compound & space group & system & observed & theory & remark & result \\
\hline
Cd3SSeTe & Cm & (010) surface, 4.4 Å film & - & DFT (LDA) & doubtful: it includes the strain energy of another functional's geometry & surface energy 0.34 J/m2 \\
L12 Zr$_{3}$Al & - & (111) surface, 5.1 Å thick film & - & BLYP & - & work function 3.10 eV \\
monoclinic In$_{2}$GaAl$_{2}$As$_{5}$ & #8 & (010) surface, 8.3 Å thick film & - & DFT-PBEsol & - & E$_{vac}$ − E$_{CBM}$ 4.09 eV \\
trigonal titanium aluminide (TiAl) & #164 & (10-10) surface, 10.2 Å thick film & bulk TiAl (P4/mmm): band gap = 0 eV (metallic, no gap) & DFT-PBEsol & - & calculated bandgap 0.00 eV \\